r²SCAN run on TiCo7 [Fm-3m], on the lattice of TiRh7 (remark: doubtful) finished: net spin moment = 1.4 μB/atom
PBEsol+SOC run on Co3InN [Pm-3m] finished: net spin moment = 0.5 μB/atom
GGA-PBEsol run on LaMn2GeSi [I4mm] finished: net spin moment = 0.7 μB/atom
HSE run on rhombohedral LaFeO3 [R-3c] finished: net spin moment = 1.0 μB/atom [experimental value: LaFeO3 (orthorhombic perovskite, Pnma): saturation moment per atom 0.0088 μB (single crystal, in a saturating field, weak ferromagnetic moment of canted antiferromagnet)]
DFT-LDA run on monoclinic Ag2TiInO4 [C2/m], on the lattice of Ag2CrInO4 finished: net spin moment = 0.0 μB/atom
HSE run on cubic NiV [Pm-3m], on the lattice of MoV finished: net spin moment = 1.5 μB/atom
WC run on CoCu5 [Cmmm], on the lattice of PdCu5 finished: net spin moment = 0.2 μB/atom
r²SCAN+D3(BJ)-ATM run on YTiInAl [P4mm], on the lattice of YScInAl finished: net spin moment = 0.3 μB/atom
HSE run on tetragonal TiNbO4 [I-4m2], +2% uniaxial strain along [001] finished: net spin moment = 0.2 μB/atom
HSE run on tetragonal Ta5Fe [P4/mmm], +2.4% biaxial strain in the (100) plane, other dimensions held finished: net spin moment = 0.1 μB/atom
TM run on cubic FeTaF6 [Fm-3m], -2% uniaxial strain along [001] finished: net spin moment = 0.4 μB/atom
SOGGA11 run on Fe2InPb [Imm2] finished: net spin moment = 1.0 μB/atom
TASK run on triclinic CuC2N2S2 [P-1] (remark: not the ground state) finished: net spin moment = 0.1 μB/atom
MS2 run on cubic Ni2PbO4 [Fd-3m] finished: net spin moment = 0.6 μB/atom
r²SCAN+rVV10 run on ZrAl2Mn3 [P4/mmm] finished: net spin moment = 1.5 μB/atom
HISS run on γ′-trinickel aluminide [Pm-3m] finished: net spin moment = 0.3 μB/atom [experimental value: saturation moment per atom 0.0563 μB (magnetization measurement)]
HISS run on monoclinic Co2CuAl2 [Cm] finished: net spin moment = 0.7 μB/atom
rMS-RPBEl run on rhombohedral FeNiF6 [R-3] finished: net spin moment = 0.2 μB/atom
GGA-PBEsol run on hexagonal CeCuGe [P63/mmc], +1.6% biaxial strain in the (0001) plane, other dimensions held finished: net spin moment = 0.3 μB/atom [experimental value: unstrained CeCuGe (P63/mmc): saturation moment per atom 0.4 μB (powder, 4.2 K, magnetization to 35 T extrapolated to zero field)]
HSE run on MgMnCo2 [P4/mmm], -2.25% biaxial strain in the (001) plane, other dimensions held (remark: doubtful: it relaxed to a cell whose proportions differ from the given one's by over 8%) finished: net spin moment = 1.9 μB/atom
HISS run on L10 NiFe, +3.6% shear strain between [001] and [100] finished: net spin moment = 2.0 μB/atom [experimental value: unstrained NiFe (alloy, Fm-3m): saturation moment per atom 1.64 μB (magnetic induction)]
r²SCAN run on corundum vanadium(III) oxide [R-3c], -2% biaxial strain in the (10-10) plane finished: net spin moment = 0.8 μB/atom
DFT-LDA run on cubic NbCo4Ag [F-43m] finished: net spin moment = 0.5 μB/atom
r²SCAN+SOC run on L12 VPt3, +3% uniaxial strain along [001] finished: net spin moment = 0.3 μB/atom [experimental value: unstrained VPt3 (Pm-3m): saturation moment per atom 0.025 μB (4.2 K, high-field magnetization to 150 kOe)]
GGA-PBEsol run on rhombohedral KGdTe2 [R-3m], +1.6% uniaxial strain along [0001] finished: net spin moment = 1.8 μB/atom
GGA-PBEsol run on orthorhombic FeNi4 [Immm] finished: net spin moment = 1.0 μB/atom [experimental value: FeNi4 (fcc, Fm-3m): saturation moment per atom 1 μB (0 K)]
DFT-LDA run on tetragonal MnFe2Pd3 [P4/mmm], on the lattice of MnFe2Co3 finished: net spin moment = 1.5 μB/atom
DFT-LDA run on tetragonal MnPbAl2 [I4/mmm], on the lattice of MnGaAl2 finished: net spin moment = 0.5 μB/atom
DFT-LDA run on rhombohedral CoRhF6 [R-3] finished: net spin moment = 0.5 μB/atom
WC run on MnGe [P213], at 15 GPa finished: net spin moment = 0.6 μB/atom [experimental value: MnGe (cubic B20 (FeSi type), P213) at ambient pressure: saturation moment per atom 1 μB (ceramic, high-field magnetisation)]
LDA (VWN) run on spinel MgV2O4 (remark: not the ground state) finished: net spin moment = 0.5 μB/atom
GGA-PBEsol run on orthorhombic CaEu2La3Zn3In3 [Imm2] finished: net spin moment = 1.2 μB/atom